Benchmark for cubic perovskite PbGeO3

Bulk modulus. Measurements give 196 GPa (powder, Birch-Murnaghan fit to diamond-anvil-cell P-V data). Calculations give 193 GPa with DFT (r2SCAN), 197.9 GPa with DFT (LDA), 179.8 GPa with DFT-PBEsol, 169 GPa with vdW-DF3-opt2, 113 GPa with vdW-DF2, 122.5 GPa with vdW-DF, 161.4 GPa with DFT-PBE and 172.1 GPa with MACE-MPA-0 (machine-learned potential).